Simulation summary

TiSnSi2O8 (P3)
functional: rigid-ion Morse (force field)
atomic volume: 20 Å³ per atom

ordered LiGa0.5Al0.5O2 (C2/m)
functional: MACE-MPA-0 (machine-learned potential)
atomic volume: 9 Å³ per atom

CuAu-I Al0.5In0.5As
functional: PBE+D3
atomic volume: 26 Å³ per atom

In4BrClI2 (Cm)
functional: PET-OMat-S (machine-learned potential)
atomic volume: 36 Å³ per atom

LaNi2P2 (I4/mmm)
functional: PET-OMat-S (machine-learned potential)
atomic volume: 16 Å³ per atom
expt.: volume 15.47 Å³/atom (diffraction)

manganese pyrovanadate (C2/m)
functional: PBEsol
remark: doubtful: this method may have relaxed the cell to another structure than the given one
atomic volume: 12 Å³ per atom
expt.: volume 12.85 Å³/atom (diffraction)

CdBiS2Br (C2/m)
functional: r2SCAN
atomic volume: 25 Å³ per atom
expt.: volume 24.94 Å³/atom (293 K, diffraction)

TiIrO4 (Cmmm)
functional: MACE-MPA-0 (machine-learned potential)
atomic volume: 11 Å³ per atom